DFT results

With r2SCAN, we obtain for Sr2BiAsO2Te3 (Cm, #8) a formation energy per atom of -1.49 eV/atom.

With HSE06, we obtain for B20 RuGe (P213) (+1.5% uniaxial strain along [001]) (remark: doubtful) a calculated direct gap Eg,dir of 0.649 eV. In experiments on unstrained RuGe (B20 cubic, P213), the band gap is 0.15 eV (ceramic, electrical resistivity).

With HSE06, we obtain for K2MgCl2I2 (I4/mmm, #139) (at p = 1.5 GPa) a C33 of 42.19 GPa, a C44 of 6.58 GPa, a ν_VRH of 0.305, a longitudinal sound velocity vl (polycrystalline) of 3.522 km/s, a transverse sound velocity vt of the polycrystalline aggregate of 1.866 km/s and a θD from the mean sound velocity of 198.9 K.

With r2SCAN, we obtain for Mg3Hg5S7Se (P3m1, #156) a formation energy per atom of -0.73 eV/atom.

With WC, we obtain for hafnium nickel stannide half-Heusler a ν_VRH of 0.251, a longitudinal sound velocity vl (polycrystalline) of 4.856 km/s, a transverse sound velocity vt of the polycrystalline aggregate of 2.799 km/s and a θD from the mean sound velocity of 350.3 K. In the lab, it shows a Poisson's ratio of 0.223 (half-Heusler, polycrystal, RUS).

With PBEsol, we obtain for Au4AlGa3O8 (P1, #1) a volume of 15.2 Å^3/atom.

With CAM-B3LYP, we obtain for Cd5Hg3S7Te (Cm, #8) a calculated direct gap Eg,dir of 3.694 eV.

With r2SCAN, we obtain for TiAlB4 (P6/mmm) (-1.5% biaxial strain in the (11-20) plane) a cell length a of 2.970 Å, a cell length c of 12.87 Å, a ρ of 3.955 g/cm³, an average distance from each atom to its closest neighbor of 1.913 Å, a shortest B–neighbor distance in the first coordination shell of 1.710 Å and a longest B–X distance (X = first-shell neighbor) of 1.729 Å.

With HSE06, we obtain for NbCoSe2 (P-4m2) a calculated energy gap of 0.00 eV.

With PBEsol, we obtain for CuGa4MnSe8 (R3m, #160) (+3% (0001) biaxial strain) a net magnetic moment μ of 0.26 μ_B/atom.

With HSE06, we obtain for Ir2Rh3Pt2 (C2/m, #12) a volume of 14.1 Å^3/atom.

Calculations on KLaHf2O6 (Amm2) (started as Cm) with MACE-MPA-0 (machine-learned potential) yield a formation energy per atom of -3.45 eV/atom.

With r2SCAN+rVV10, we obtain for Hf2WSe3Te3 (P3m1, #156) a density of states within about 0.2 eV of the Fermi energy of 0.222 states/eV per atom.

With PBEsol, we obtain for CoPd7Pt (Imm2, #44) (collinear AFM, moments changing sign from one (110) plane to the next) a net magnetic moment μ of 0.00 μ_B/atom.

With LAK, we obtain for CdHg3Te4 (R3m) a volume of 37.9 Å^3/atom.

Calculations on Ag2CdSnSe3Te (Amm2, #38) with r2SCAN yield a ρ of 5.688 g/cm³, an average distance from each atom to its closest neighbor of 2.607 Å, a cell length a of 8.610 Å, a unit-cell parameter b of 8.791 Å and a cell length c of 12.52 Å.

Calculations on B6As5Sb (Cm, #8) (-1% (001) biaxial strain) with PBEsol yield a volume of 14.1 Å^3/atom.

With PET-OMat-S (machine-learned potential), we obtain for MgPb4S2Se3 (R3m, #160) a formation energy per atom of -0.57 eV/atom.

With HSE06+D3(BJ), we obtain for C5H4N2O3S2 (P-1, #2) (under biaxial strain of -3.6% in the (001) plane, other dimensions fixed) an electron effective mass m* of 2.07 m_e.

With PBEsol, we obtain for Pb2SnTiO6 (Fm-3m, #225) a lowest zone-center optical phonon frequency (negative if imaginary) of -139.9 cm^-1.

With MVS, we obtain for VFeCoAg (Pmmm, #47) (remark: doubtful) a net magnetic moment μ of 0.25 μ_B/atom.

Calculations on SrCu2O2 (I4_1/amd, #141) with HSE06 yield a volume of 14.9 Å^3/atom.

Calculations on HfSnPtS6 (P3m1) with evGW0@r2SCAN yield a calculated direct gap Eg,dir of 2.418 eV.

With PET-OMat-S+D3(BJ) (machine-learned potential), we obtain for C8H8BrNO2 (P2_1, #4) (strained +6.75% in shear between [100] and [010]) an elastic strain energy of 0.852 meV per atom and a shear stress σs of 0.334 GPa.